DFT results

- LiMgH3 (space group R-3), Co substituting for Li, 1 in 8: r²SCAN+rVV10 total magnetization of the cell 2 Bohr magnetons, maximum local spin moment 1.732 Bohr magnetons
- CoNi2Cu2 (space group P-3m1), Pd_{Co} defect, site fraction 1/7: DFT-PBEsol energy of substitution 0.18 eV
- BaScTe3 (110) surface (space group C2/m), 11.0 Å thick film: HISS+SOC electron affinity (EA) 2.62 eV
- Cs4PtO4 (100) surface (space group I4/m), 8.5 Å thick film: DFT-PBEsol ionization potential (IP) 1.98 eV
- L10 NiPt (space group P4/mmm), Mo substituting for Pt, 1 in 16: DFT-PBEsol D(E) averaged from about 0.4 eV below to about 0.4 eV above E_F 1.522 states/eV per atom, spin polarization near E_F -16.41 %, maximum local spin moment 0.409 Bohr magnetons
- Ti2SiN (space group P6_3/mmc), Sn_{Si} defect, site fraction 1/8: PBEsol+DMFT largest local d moment surviving at long times in the paramagnet 0.098 Bohr magnetons, maximum instantaneous local moment of a d shell 1.569 Bohr magnetons
- NbSnPtS6 (space group P3m1), Al_{Pt} defect, site fraction 1/4: rVV10 energy of substitution -1.24 eV
- Cu4GaP10 (space group R3m), neutral v_{Cu} defect (4-fold site), 30-atom simulation cell, with respect to the elemental phases: DFT-r2SCAN E_f 2.08 eV
- SrTaF7 (space group P2_1/m), Se_{F} defect (site 3 of 5), site fraction 1/28: DFT-r2SCAN total magnetization of the cell 1 Bohr magnetons, maximum local spin moment 0.661 Bohr magnetons
- PdZrWSe6 (space group Cm), 2D slab, number of layers: 1: HSE06+D3(BJ) computed bandgap 0.00 eV
- SnSi2Ge3C2 (space group Pmm2): DFT-HSE06 computed bandgap 0.00 eV
- La3Y3ScSe8 (space group R-3m), neutral Sc_{Se} defect (5-fold site), 30-atom simulation cell, with respect to the elemental phases: DFT-r2SCAN E_f 4.61 eV
- LaIrO4 (space group P21/c): MS-B86bl D(E) averaged from about 0.4 eV below to about 0.4 eV above E_F 0.634 states/eV per atom
- Zn4Cu3Ag (space group R-3m): DFT-r2SCAN volume per atom 13.3 A^3/atom
- FrLuSe2, (11-20)-oriented film, thickness: approx. 8 Å, indexing: ordered cell, substitution: Tl for outermost Fr: DFT-HSE06 ionization potential (IP) 5.49 eV
- Mg6CuGaO8 (space group P4/mmm), neutral Cu-on-Mg antisite (site 1 of 3), 32-atom cell: DFT-r2SCAN mean radial shift ⟨Δr⟩ of the defect's first neighbours (negative if inward) 0.086 Å, maximum host-atom displacement 0.129 Å
- ScAlO3 perovskite (space group Pnma), Sn substituting for Sc, 1 in 8: BEEF-vdW (remark: doubtful: it includes the strain energy of another functional's geometry) energy of substitution 6.80 eV
- Tl4PbTe3 (space group I4/mcm), Cl substituting for Te (8-fold site), 1 in 12: DFT-r2SCAN computed largest energy gap near the Fermi level 0.574 eV, computed HOMO-LUMO gap 0.000 eV [experiment: undoped Tl4PbTe3 (tetragonal, I4/mcm): band gap 0.19 eV (single crystal, ellipsometry / UV-vis diffuse reflectance)]
- Ca2GeO4 (space group Fddd), Sb substituting for Ge, 1 in 6: rev-vdW-DF2 computed largest energy gap near the Fermi level 2.464 eV, computed HOMO-LUMO gap 0.037 eV
- Ti5Sn2 (space group C2/m), neutral v_{Ti} defect (site 3 of 3), 28-atom supercell, Sn-rich conditions: DFT-PBEsol E_f 1.45 eV
- ScMnAlS4 (space group Imma), neutral v_{Sc} defect, 28-atom supercell: DFT-r2SCAN (remark: doubtful) total magnetization of the cell 0.008 Bohr magnetons, maximum local spin moment 4.069 Bohr magnetons
- Tl2CO3 (001) surface (space group C2/m), 19.2 Å thick film: DFT (LDA) electron affinity (EA) 3.14 eV
- Au6GeBi2 (space group P-3m1), (10-10) surface, 10.1 Å film: HSE12 (remark: doubtful: it includes the strain energy of another functional's geometry) surface formation energy 0.53 J m⁻²
- Ca3Sc2HfAs6 (space group C2/m): DFT-r2SCAN enthalpy of formation -1.36 eV/atom
- CaMnIrO4 (space group P2/m): DFT-HSE06 (remark: doubtful: it includes the strain energy of another functional's geometry) enthalpy of formation -1.76 eV/atom
- VMo4 (space group C2/m), (001) surface, 5.3 Å film: DFT-PBEsol surface formation energy 3.43 J m⁻²
- Fe4CoNi11 (space group P4/mmm): DFT-PBEsol D(E) averaged from about 0.4 eV below to about 0.4 eV above E_F 0.838 states/eV per atom, spin polarization near E_F -55.54 %, maximum local spin moment 2.865 Bohr magnetons
- Pd2PtGe2 (010) surface (space group Cmc2_1), 20.4 Å thick film: DFT-PBEsol surface formation energy 1.15 J m⁻²
- fcc Co, Cd_{Co} defect, site fraction 1/27: MS-B86bl (remark: doubtful: it includes the strain energy of another functional's geometry) energy of substitution 1.63 eV
- beta-Al2TiO5 (space group Cmcm): DD-r²SCANH computed largest energy gap near the Fermi level 6.049 eV, computed HOMO-LUMO gap 6.049 eV
- ordered Mg0.4Cd0.6Se0.4Te0.6 (space group Imm2): DFT (LDA) effective mass of electrons 0.10 m0
- In5BAs6 (space group Pm): MS2 power reflection coefficient at 589 nm 37.83 %, n(589 nm) 3.843, extinction coefficient at 589 nm 1.127, n(193 nm) 1.147, extinction coefficient at 193 nm 2.433